First-principles data

Within r²SCAN, Ba2SnO3 (barium tin oxide) in Pnma is found to have a calculated smallest direct band-gap energy E_g,dir of 2.94 eV. Within a test of r2SCAN's magnetic order (no splitting calculated), BiRuO4 (bismuth ruthenium oxide) in P21/c (remark: not an altermagnet) is found to have an average altermagnetic splitting ⟨ΔE⟩ from HSE06 of 0.000 eV. Ge5Si3O16 in Cmmm was studied in r²SCAN, where its modulus of rigidity (G) equals 173 GPa and its modulus of elasticity equals 429 GPa. Ir1 O5 Sb2 in Cc was studied in r2SCAN+rVV10 (remark: the magnetic order is undecided), where its maximum on-site magnetic moment equals 0.29 μB, its net magnetization equals 0.02 T, its absolute DOS spin polarization at E_F equals 8 % and its energy by which FM order is favored over the best competing order equals 0.0 meV per magnetic atom. a (011)-oriented As1 Ca1 Fe1 O5 surface in P212121 was studied in r2SCAN+U (remark: perhaps lowered by a distortion), where its surface energy σ equals 0.87 J/m². Within HSE06, Ba1 O3 Te1 in P21/m is found to have an enthalpy of formation of -1.95 eV per atom. Within r2SCAN+rVV10, Rh1 Sb1 Se5 Zr1 in P-1 is found to have a total magnetic moment per atom of 0.00 Bohr magnetons per atom. In2Al intermetallic in P-3 was studied in r²SCAN, where its theoretical density equals 6.22 g/cc, its cohesive energy E_c equals 2.78 eV per atom and its DOS at E_F equals 0.41 per eV per atom. ZnSn2Sb2 in Imma was studied in r2SCAN+rVV10, where its atomic volume equals 31.9 Å³/atom. Within r2SCAN+U, La5CuTi3O15 (lanthanum copper titanium oxide) in P3c1 (remark: the magnetic order is undecided) is found to have a maximum on-site magnetic moment of 1.02 μB, a net magnetization of 0.08 T and an energy by which FM order is favored over the best competing order of 0.0 meV per magnetic atom. AlTiN2 (aluminum titanium nitride) in R-3m was studied in r²SCAN, where its total magnetic moment per atom equals 0.00 Bohr magnetons per atom. ScNi2Pd4 in Cmmm was studied in r²SCAN, where its bulk modulus B equals 172 GPa. Within r2SCAN+U+rVV10, FeRhO2(SO4) in P-1 is found to have an enthalpy of formation of -1.37 eV per atom. Ti2AuGa intermetallic in I-4m2 was studied in r²SCAN, where its enthalpy of formation equals -0.39 eV per atom. Within r²SCAN, Heusler Co2MnSi is found to have an atomic volume of 10.9 Å³/atom. When it is measured, the volume is 11.09 Å³/atom (diffraction). Re4OsC (rhenium osmium carbide) in Pmm2 was studied in r²SCAN, where its enthalpy of formation equals -0.06 eV per atom. NaMnRuF6 (sodium manganese ruthenium fluoride) in P42nm was studied in r2SCANh, where its calculated smallest direct band-gap energy E_g,dir equals 2.18 eV and its theoretical density equals 4.18 g/cc. Sc3Ge (scandium germanide) in I-4 was studied in r²SCAN, where its modulus of rigidity (G) equals 45 GPa and its modulus of elasticity equals 113 GPa. CsCl-type LuPd in Pm-3m was studied in r²SCAN, where its theoretical density equals 11.72 g/cc, its cohesive energy E_c equals 5.16 eV per atom and its DOS at E_F equals 0.518 per eV per atom. Within r²SCAN, SrNb2 intermetallic in Cmcm is found to have a maximum on-site magnetic moment of 0.31 μB, a net magnetization of 0.00 T and an absolute DOS spin polarization at E_F of 6 %. Within r²SCAN, Ta3P (tantalum phosphide) in P42/n is found to have a theoretical density of 14.68 g/cc, a decomposition energy ΔE_d (compound minus competing phases) of -54 meV atom⁻¹, a cohesive energy E_c of 7.48 eV per atom and a DOS at E_F of 0.50 per eV per atom. As measured, it has a density of 14.746 g/cm³ (X-ray). ThTe2 in P-3m1 was studied in r2SCAN+rVV10, where its enthalpy of formation equals -1.35 eV per atom. Within HSE06, Cu2W4O13 in C2/m is found to have a calculated smallest direct band-gap energy E_g,dir of 1.63 eV, a calculated SOC-corrected band gap of 1.47 eV, a theoretical density of 6.85 g/cc and a decomposition energy ΔE_d (compound minus competing phases) of 8 meV atom⁻¹. LiCo2F6 in C2 was studied in r2SCAN+U (remark: the magnetic order is undecided), where its maximum on-site magnetic moment equals 3.14 μB, its net magnetization equals 0.00 T and its energy by which FM order is favored over the best competing order equals -0.9 meV per magnetic atom.